Simulation summary

Calculations on AlB$_{2}$N$_{2}$As (No. 8) with revPBE+D3(BJ) yield a density of states within about 0.2 eV of the Fermi level of 0.143 states/eV per atom.
Calculations on Ge9Si (Imm2) with DFT-HSE06 yield a calculated band gap of 0.89 eV.
With DFT-r2SCAN, we obtain for Mo3W5N8 (Cm) a density of states within about 0.4 eV of the Fermi level of 0.375 states/eV per atom.
Calculations on Al$_{2}$B$_{2}$N$_{3}$As (No. 25) (at p = 2 GPa) with rVV10 yield a lattice constant a of 3.028 Å, a lattice constant b of 6.680 Å, a lattice constant c of 5.320 Å, a density of 2.971 g/cm³, a mean distance to the nearest neighbour of 1.693 Å and a shortest distance from As to its first shell of neighbours of 1.919 Å.
Calculations on Pb$_{2}$ZrRuO$_{6}$ (No. 123) with DFT-PBE yield a density of states within about 0.2 eV of the Fermi level of 0.353 states/eV per atom, a spin polarisation near the Fermi level of -32.19 % and a largest spin moment on one atom of 1.163 μB.
With DFT-PBEsol, we obtain for HfTi$_{7}$Si$_{8}$ (No. 47) (under uniaxial strain of -1.6% in the [010] direction) a density of states within about 0.4 eV of the Fermi level of 0.599 states/eV per atom, an energy relative to the unstrained cell of 1.989 meV/atom and a uniaxial stress, positive in tension of -2.688 GPa.
With r2SCAN+rVV10, we obtain for Ti3NbSi2Ge2 (Pmmm) (at 8 GPa) a volume of 14.7 Å³ per atom.
Calculations on Sb$_{2}$Se$_{2}$Te (No. 160) with HSE06@PBE (remark: doubtful: the step to a band edge, which was taken from another method's bands, may not hold here) yield a calculated smallest direct gap of 0.210 eV.
With revPBE, we obtain for Al (No. 225) a bulk modulus of 77 GPa. Experiment gives it a bulk modulus of 70 GPa (typical value).
Calculations on IrCu (No. 187) with DFT-PBEsol yield a density of 16.27 g/cm³, a mean distance to the nearest neighbour of 2.632 Å, a lattice constant a of 2.653 Å, a lattice constant c of 4.282 Å and a mean distance from the Ir site to its 12 nearest neighbours of 2.643 Å.
Calculations on Ta$_{3}$NbGe$_{4}$ (No. 47) with DFT-PBE yield a volume of 18.2 Å³ per atom.
With revTPSS, we obtain for BaAl$_{2}$HfO$_{6}$ (No. 123) (at p = 5 GPa) a mean electron effective mass of 0.51 electron masses.
With DFT-PBE, we obtain for Cd$_{5}$Se$_{3}$Te$_{2}$ (No. 44) a calculated band gap of 0.25 eV. Experiment gives CdSe0.6Te0.4 (hexagonal, P63mc) a band gap of 1.55 eV (film, optical absorption).
Calculations on Al2GaInP4 (P-4m2) with DFT-r2SCAN yield a calculated smallest direct gap of 2.001 eV.
With DFT-PBE, we obtain for NaIn (No. 12) a volume of 27.7 Å³ per atom. Experimentally, NaIn (Fd-3m) has a volume of 24.63 Å³/atom (diffraction).
Calculations on In$_{2}$GaSb$_{3}$ (No. 8) with DFT-PBE yield a density of 5.369 g/cm³, a mean distance to the nearest neighbour of 2.768 Å, a lattice constant a of 17.05 Å, a lattice constant b of 4.580 Å, a lattice constant c of 10.94 Å and a β of the conventional cell of 105.8 °.
Calculations on HfSn3S3Se5 (P3m1) with DFT (LDA) yield a calculated smallest direct gap of 0.824 eV.
Calculations on Mg$_{3}$Cd$_{3}$Zn$_{2}$S$_{8}$ (No. 12) with DFT-PBE (remark: doubtful) yield a mean electron effective mass of 0.28 electron masses.
With DFT-PBE, we obtain for BaSr$_{3}$F$_{8}$ (No. 221) (remark: without LO-TO splitting) a highest zone-center phonon frequency of 344 cm⁻¹.
Calculations on GaAlNP (P3m1) (+2.4% uniaxial strain along [11-20], other dimensions held) with DFT-PBEsol yield an energy relative to the unstrained cell of 4.365 meV/atom and a uniaxial stress, positive in tension of 3.667 GPa.
With PET-OMat-S (machine-learned potential), we obtain for perovskite-type RbNbO3 (Amm2) a volume of 14.7 Å³ per atom. In the lab, RbNbO3 (Amm2) shows a volume of 13.63 Å³/atom (300 K, diffraction).
With DFT-HSE06, we obtain for Ag$_{2}$LiScCl$_{6}$ (No. 225) (at p = 3 GPa) a calculated smallest direct gap of 3.166 eV.
Calculations on a sheet of VWS2Se2 with DFT-PBEsol yield a density of states within about 0.2 eV of the Fermi level of 0.629 states/eV per atom.
Calculations on GaAl3As4 (Pmm2) with revTPSS yield a volume of 22.9 Å³ per atom.